alpha-alane (AlH$_3$) | DFT-r2SCAN | net spin moment 0.0 μB per atom
TlBiCl$_6$ (C2) | optB86b-vdW | ρ$_{calc}$ 4.40 g/cm^3 | energy above the convex hull of competing phases 5 meV per atom
δ-MoN (P6$_3$mc), (10$\bar{1}$0)-oriented surface | DFT-r2SCAN | E$_{surf}$ 2.3 J/m²
Ga-doped (10^18.3 cm⁻³) GeO$_2$ alloyed with 5% SnO$_2$ and grown at 700 °C with an anion share of 0 | VASP (PBEsol) | Fermi energy at 300 K 0.187 eV | acceptor level E$_A$ 0.114 eV | common logarithm of the compensating charge per cubic centimetre 17.99 | log10 of the solubility limit in cm⁻³ 16.47 | dopant chemical potential relative to saturation 0.354 eV
marcasite-type NiAs$_2$ | r2SCAN+rVV10 | average volume per atom 16 Å³/atom [measured: volume = 16.29 Å³/atom (diffraction)]
GaAs (dopant: Be, doping density: 10^19.3/cm³, growth: 500 °C at anion share 1) | VASP (PBEsol with hybrid band edges) | log₁₀(p/cm⁻³) 19.27 | dopant chemical potential relative to saturation 0.0985 eV
NbRuB (Pmma), (201)-oriented surface | DFT-r2SCAN | electron work function 4.5 eV
Sc2SeS2 (C2/m) | DFT-HSE06 | calculated minimum direct band gap 1.97 eV
1e15 cm⁻³ doped AlGa$_3$As$_3$P of thickness 1.5 µm | DFT-PBEsol | mixing enthalpy ΔH$_{mix}$ relative to the binaries 18.3 meV per atom
TiNb$_4$Sb$_4$ (I4/m) | DFT (LDA) | net spin moment 0.0 μB per atom
SiB$_3$CP$_3$ (P3m1) | DFT-HSE06 | calculated minimum direct band gap 3.59 eV
ZnTe with 15% CdTe, doped with 10^17 cm⁻³ P, grown at 1000 °C with anion share 0 | Our DFT code (r2SCAN) (remark: in holes, at the solubility limit) | log₁₀(doping limit/cm⁻³) 20.29
H–Ge$_4$–H carrying 4×10¹² extra electrons per square centimeter under 0.5% tension | VASP (PBE, rigid bands) | bandgap Stark shift -42 meV | gate voltage V$_g$ 1.10 V
ZrGa$_2$ (Imma) | DFT-r2SCAN | ρ$_{calc}$ 7.33 g/cm^3 | E$_{coh}$ 4.43 eV/atom | DOS at E$_F$ 0.149 per eV per atom
H–Si–(μ-O)–Si(O)–OCH$_3$ surface dimer | DFT-PBE | sum of the strain and steric energies 0.61 eV per dimer | ionization potential (IP) 4.13 eV
HfZr$_2$ (Cm), (51$\bar{1}$)-oriented surface | DFT-r2SCAN | E$_{surf}$ 1.9 J/m²
3C-GaN (20 µm thick, doping 2e15 cm⁻³) | Golden-rule ionisation rates on PBE orbitals with energies corrected to HSE06 | hole impact ionization threshold energy 4.15 eV
TmS2 (P21/c) | DFT-r2SCAN | ρ$_{calc}$ 6.66 g/cm^3 | energy above the convex hull of competing phases 49 meV per atom
MoO(PO4) (P4/n) | DFT-r2SCAN | ρ$_{calc}$ 4.18 g/cm^3 | energy above the convex hull of competing phases 12 meV per atom | E$_{coh}$ 5.55 eV/atom [measured: density = 4.19 g/cm³ (single crystal, X-ray density, X-ray diffraction)]
CsLuO$_2$ (P2$_1$/m), temperature: 300, carriers: holes, doping: 19 | r2SCAN's bands with HSE06's correction to the gap (without spin-orbit coupling) | calculated E$_g$ of the input bands 3.30 eV
MgMoO$_3$ (P$\bar{1}$) | HSE06 with spin-orbit coupling | HSE06 direct–fundamental gap difference including SOC 0.11 eV | E$_g$(HSE06) − E$_g$(HSE06+SOC) -0.01 eV
BaSnI (P$\bar{3}$m1) | r2SCAN+rVV10 | net spin moment 0.0 μB per atom
HfO2: the (−111) surface of monoclinic HfO2 with 2 F and 2 H added, and 1 O removed, structure 44a485 | Our DFT code (PBEsol) | energy relative to the starting structure -2.65 eV
ThP$_2$ (P2$_1$/m) | DFT-r2SCAN | average volume per atom 22 Å³/atom